Mo3V in No. 225 | HSE | theoretical band gap Eg 0.00 eV
K2CuAuF6 in I4/mmm | PBEsol+DMFT | theoretical band gap Eg 0.00 eV
C4H10N2O2 in Pnma, +0.8% biaxial strain in the (100) plane | revPBE0 | theoretical band gap Eg 6.97 eV
MoWGe4 in Cmmm | HSE | theoretical band gap Eg 0.00 eV
ordered Hf2Sc0.5Ga0.5N in No. 187 | LDA | theoretical band gap Eg 0.00 eV
Al3Au4La in No. 123, in the LaAu4Ga3 lattice | HSE | theoretical band gap Eg 0.00 eV
Hg4STe3 in R3m | HSE | theoretical band gap Eg 0.00 eV
double perovskite Ca3O6W, +1% biaxial strain parallel to (100) | GGA-PBEsol | theoretical band gap Eg 3.16 eV; vs lab value: unstrained Ca3O6W (P21/c): band gap = 3.6 eV (powder, diffuse reflectance)
In4O9Y2 in No. 8, +2% (001) biaxial strain, out-of-plane dimension fixed | SOGGA | theoretical band gap Eg 1.23 eV
HfMo2Se2Te4 in P3m1 | LDA (VWN) | theoretical band gap Eg 0.00 eV
Mg2Se2Sn3Te3 in No. 71, -0.75% biaxial strain parallel to (001) | HSE | theoretical band gap Eg 0.56 eV
AlHf5Zn2 in No. 139 | GGA-PBEsol | theoretical band gap Eg 0.00 eV
Ag3Zn6Ga2BO12 in I222 | SOGGA11 | theoretical band gap Eg 0.17 eV
FeO6PbTe in No. 149 | PBEsol+DMFT | theoretical band gap Eg 0.32 eV
Ni2Sb2Sm in No. 139 | r2SCAN+SOC (remark: not the ground state) | theoretical band gap Eg 0.00 eV
NiTaTi2 in No. 123 | r²SCAN | theoretical band gap Eg 0.00 eV